Calculated properties

CoTi2 in Fd-3m, zirconium substitutional on titanium (ZrTi) (6-fold site), 1 in 16 / DFT-PBEsol / substitution energy: 0.5 eV
MnAl6Si2 in P-62m, (10-10) surface, 11.8 Å film / DFT-PBEsol (remark: doubtful) / density of states within about 0.2 eV of the Fermi level: 0.477 states/eV per atom
AlAu4 (010) in Cmmm, 9.7 Å film / PET-OMAD-S (machine-learned potential) / surface energy: 1.0 J/m2
helvite (Be3Mn4O12SSi3) / DFT-HSE06 (remark: not the ground state) / bulk modulus: 124 GPa; vs observed: bulk modulus 111 GPa (helvite, single crystal, single-crystal compression)
CrHf2In (110) in P4/mmm, 6.9 Å film / PBEsol+SOC / work function: 4.4 eV
Ti2MoGe2 in P4/mbm, (101) surface, 12.3 Å film / DFT-PBEsol / surface energy: 2.3 J/m2
GeLa2Rh in Amm2, neutral rhodium self-interstitial (Rh(i)), 24-atom cell, from the pure elements / DFT-PBEsol / formation energy: 0.4 eV
Lu2Ni2In in P4/mbm, (100) surface, 7.2 Å film / DFT-HSE06 / theoretical band gap: 0.0 eV
hexagonal C40 titanium disilicide, tantalum substitutional on titanium (TaTi), 16.7% Ta / DFT-r2SCAN / density of states within about 0.4 eV of the Fermi level: 0.338 states/eV per atom
Pt6ScY5 in C2/m, neutral vacancy on the yttrium sublattice (VY) (next to 8 Pt, 2 Sc and 4 Y), 24-atom cell, from the pure elements / PET-OMat-S (machine-learned potential) / formation energy: 2.1 eV
Bi2Ti (100) in Fddd, 8.6 Å film / DFT-HSE06 / density of states within about 0.2 eV of the Fermi level: 0.530 states/eV per atom
H2CuSeO5 in P-1, neutral F interstitial, 36-atom cell, from the pure elements / DFT-r2SCAN (remark: doubtful) / formation energy: 0.0 eV
α-BaCu2S2 / SevenNet-l3i5+D3(BJ) (machine-learned potential) / volume: 19 Å³/atom; vs observed: volume 19.67 Å³/atom (diffraction)
copper selenophosphate (Cu3PSe4) in Pmn21, carbon substitutional on selenium (CSe) (site 2 of 3), 1 in 16 / DFT-HSE06 / theoretical widest gap near the Fermi level: 0.605 eV / theoretical gap between filled and empty levels: 0.059 eV; vs observed: Cu3PSe4 (Pmn21): optical gap 1.4 eV (at room temperature, by diffuse reflectance, on a powder)
Ag2GaZn8 (001) in C2/m, 6.3 Å film / HISS / theoretical band gap: 0.0 eV
Br2CdO2Sn2 in C2/m, sheet, 3 layers / DFT-HSE06 / theoretical smallest direct gap: 2.913 eV
GeO4Ti (100) in I-4m2, 7.4 Å film / DFT (LDA) / ionization energy: 7.6 eV
Bi2NaO6Ru (001) in P21/c, 8.0 Å film / DFT-HSE06 (remark: not the ground state) / surface energy: 0.6 J/m2
Ir4Cu in I4/m, (101) surface, 9.6 Å film / SCAN+rVV10 / density of states within about 0.2 eV of the Fermi level: 0.910 states/eV per atom
CFe2V in Pna21 / SevenNet-0 (machine-learned potential) / volume: 10 Å³/atom
Al4N2PSb in Cm / DFT-HSE06 / theoretical band gap: 0.0 eV
copper germanium telluride (Cu2GeTe3) in Cm, vanadium substitutional on germanium, 1 in 5 / DFT-r2SCAN (remark: doubtful: the average over energy may be far from the value at the Fermi level itself, and can even change the other way) / density of states within about 0.4 eV of the Fermi level: 0.249 states/eV per atom
Fe5Ni7 (100) in C2/m, 5.3 Å film / DFT-PBEsol / surface energy: 2.8 J/m2
Ge3Sn2 in Cm, arsenic substitutional on tin (AsSn) (site 1 of 4), 1 in 12 / DFT-PBEsol / density of states within about 0.4 eV of the Fermi level: 0.179 states/eV per atom